{"formula": "LaPd2Al10", "sg": "#69", "case": "beryllium in an interstitial position", "xc": "r²SCAN", "remark": "sensitive to the k-mesh", "single-atom beryllium binding energy in the host [eV]": -1.39}
{"formula": "Ag2In2SeS3", "sg": "#5", "xc": "r2SCAN+rVV10", "lowest E_f (antisite pair) [eV]": 1.13}
{"formula": "ordered W0.2Mo0.8", "sg": "#12", "xc": "r²SCAN", "E_form [eV per atom]": 0.00}
{"formula": "ThCu3", "sg": "#59", "xc": "r²SCAN", "bulk modulus B [GPa]": 98}
{"formula": "delta-dinickel silicide", "xc": "r²SCAN", "bulk modulus B [GPa]": 215, "experimental value": "bulk modulus = 147 GPa (orthorhombic Pbnm, x-ray diffraction)"}
{"formula": "BaCe2O4", "sg": "#62", "case": "(001) face", "xc": "r²SCAN", "surface formation energy [J m-2]": 0.67}
{"formula": "CuGeAsS", "sg": "#31", "xc": "HSE06", "calculated minimum direct band gap [eV]": 1.04, "calculated SOC-corrected band gap [eV]": 0.85}
{"formula": "Mg3Cr8SbF48", "sg": "#2", "xc": "r2SCAN+U+rVV10", "remark": "the magnetic order is undecided", "total magnetic moment per atom [Bohr magnetons per atom]": 0.18}
{"formula": "CaGeN2", "sg": "R-3m", "xc": "r²SCAN", "E_form [eV per atom]": -0.49}
{"formula": "Ti4Zn2N", "sg": "Fd-3m", "case": "(311) surface", "xc": "r²SCAN", "surface formation energy [J m-2]": 2.11}
{"formula": "Hg4MnGa2Te8", "sg": "#119", "xc": "HSE06", "calculated minimum direct band gap [eV]": 1.14}
{"formula": "SrY7Cr8Te8O48", "sg": "#2", "xc": "r2SCAN+U", "remark": "the magnetic order is undecided", "total magnetic moment per atom [Bohr magnetons per atom]": 0.15}
{"formula": "PbHfO3 (lead hafnium oxide)", "sg": "#87", "xc": "r²SCAN", "average volume per atom [Å³ per atom]": 17.0, "experimental value": "PbHfO3 (Pbam): volume = 14.12 Å³/atom (diffraction)"}
{"formula": "CsYI4", "sg": "C2/c", "case": "(22-1) surface", "xc": "r2SCAN+rVV10", "surface formation energy [J m-2]": 0.17}
{"formula": "ordered FeGe0.5Si0.5", "sg": "#123", "case": "(001) face, spin polarization neglected", "xc": "PBEsol", "work function Φ [eV]": 4.45}
{"formula": "Sr4Cr3O9", "sg": "#143", "xc": "r²SCAN", "bulk modulus B [GPa]": 119}
{"formula": "Sr5Si2P", "sg": "#140", "xc": "r²SCAN", "theoretical density [g cm⁻³]": 3.53, "decomposition energy ΔEd (compound minus competing phases) [meV per atom]": 31, "atomization energy per atom [eV per atom]": 3.40, "Fermi-level density of states [per eV per atom]": 0.03}
{"formula": "Ti6C5", "sg": "#12", "xc": "LDA", "theoretical density [g cm⁻³]": 4.95, "decomposition energy ΔEd (compound minus competing phases) [meV per atom]": -21, "Fermi-level density of states [per eV per atom]": 0.28}
{"formula": "TiMn8Ni9Al18", "sg": "#12", "xc": "r²SCAN", "largest atomic magnetic moment [μB]": 3.11, "magnetic polarization J [T]": 0.56, "abs((N_↑ − N_↓)/(N_↑ + N_↓)) at EF [%]": 5, "lowest energy among non-FM spin configurations, referenced to FM [meV per magnetic atom]": 15}
{"formula": "HfNi12Ga3", "sg": "#123", "xc": "r²SCAN", "remark": "the magnetic order is undecided", "total magnetic moment per atom [Bohr magnetons per atom]": 0.16}
{"formula": "Li2Sn2Se3", "sg": "#12", "xc": "HSE06", "calculated band gap Eg [eV]": 0.45}
{"formula": "AgAlSnTe4", "sg": "I-4", "xc": "r2SCAN+rVV10", "average volume per atom [Å³ per atom]": 33.1}
{"formula": "V6PdGe", "sg": "#200", "xc": "r²SCAN", "average volume per atom [Å³ per atom]": 13.7}
{"formula": "Cs2LiVO4", "sg": "#36", "xc": "r2SCAN+rVV10", "calculated band gap Eg [eV]": 4.41, "experimental value": "optical gap = 3.7 eV (at an unstated temperature, by diffuse reflectance, on a polycrystalline sample)"}